First-principles data

We ran r2SCAN+rVV10 on a (0001) slab of Ge3As2Te6 in R-3m and found that its surface energy is 0.17 J/m².
When the calcium cadmium tungsten oxide CaCdW2O8 in I-4 is calculated with HSE06, the calculated least direct gap is 4.81 eV, the density is 6.97 g/cm³ and the energy above competing phases is 20 meV/atom.
When Sb on Se's site in Ge4SeS3 in P-1 is calculated with r2SCAN+rVV10, against HSE06's band edges, the defect's donor level, below the conduction-band bottom is 1.58 eV, the defect's acceptor level, above the valence-band top is 0.30 eV, the defect's deepest level, from the nearer band edge is 0.30 eV, the peak of the defect's emission is 1.12 eV and the defect's classical barrier to capture is 1.50 eV.
We ran HSE06 on the barium zirconium niobium oxide Ba3ZrNb2O9 in P-3m1 and found that its density is 6.60 g/cm³ and its energy above competing phases is 19 meV/atom.
We ran r2SCAN on the cobalt gallium germanide CoGaGe2 in Cmcm and found that its shear modulus is 56 GPa and its Young's modulus is 144 GPa.
When a (001) slab of strontium silicide SrSi2 in Pnma is calculated with r2SCAN+rVV10, the ionization potential is 3.39 eV.
We ran HSE06 on the cadmium beryllium selenide CdBeSe2 in I-42d and found that its calculated least direct gap is 2.81 eV.
When the potassium copper fluoride K2CuF4 in Cmce is calculated with r2SCAN+U+rVV10, the volume is 15.1 Å³ per atom. In the lab, it shows a volume of 15.85 Å³/atom (diffraction).
We ran r2SCAN on GdCu4In in F-43m and found that its volume is 15.6 Å³ per atom.
We ran HSE06 on the copper tantalum oxide Cu3Ta7O19 in P63/m and found that its calculated least direct gap is 2.63 eV.
When an Al interstitial defect in magnesium fluoride MgF2 in Pbcn is calculated with r2SCAN, against HSE06's band edges, the defect's deepest level, from the nearer band edge is 2.49 eV.
We ran r2SCAN+rVV10 on the copper scandium selenide CuSc5Se4 in I4/m and found that its density is 5.04 g/cm³, its energy above competing phases is 30 meV/atom, its cohesive energy is 5.12 eV/atom and its states at Fermi level is 0.30 per eV per atom.
We ran r2SCAN on Sr2ZnSi2O7 in P-421m and found that its shear modulus is 47 GPa and its Young's modulus is 122 GPa.
When a (11-20) slab of indium telluride In7Te10 in R32 is calculated with r2SCAN, the surface energy is 0.19 J/m².
When a (001) slab of intermetallic Zr2MoPd in P4/mmm is calculated with the study of adsorption in HSE06 (starting from r2SCAN's structures), the adsorption energy of CO by HSE06 is -3.154 eV.
When a (001) slab of cerium iron silicide CeFe2Si2 in I4/mmm is calculated with r2SCAN, the surface energy is 1.85 J/m².